First-principles data

## LiNb2O5 in Cmcm
r²SCAN results
shear modulus: 50 GPa
elastic modulus: 134 GPa

## copper magnesium oxide (Cu₂MgO₄) in I4₁/amd
r²SCAN results
volume per atom: 11.2 Å³ per atom

## CoBeB in Cc
r²SCAN results
formation enthalpy: -0.28 eV/atom

## aluminum titanium telluride (Al₂TiTe₅) in P3m1
r2SCAN+rVV10 results
magnetic moment per atom: 0.00 μB per atom

## cesium copper hafnium sulfide (CsCuHfS₃) in Pnma
r²SCAN results
volume per atom: 24.7 Å³ per atom

## potassium scandium telluride (KScTe₂) in R-3m
r2SCAN+rVV10 results
K0: 35 GPa

## Fe3Ni in P63/mmc
PBEsol results
shear modulus: 117 GPa
elastic modulus: 299 GPa

## YAP (yttrium orthoaluminate)
AFQMC on the volume (with the RPA's size correction and r2SCAN's curve) results
equilibrium volume V0 from auxiliary-field QMC: 10.20 Å³ per atom
AFQMC bulk modulus: 208 GPa
experiment: bulk modulus = 192 GPa (GdFeO3-type perovskite, isothermal, from high-pressure compression); YAlO3 (P63/mmc): volume = 12.34 Å³/atom (diffraction)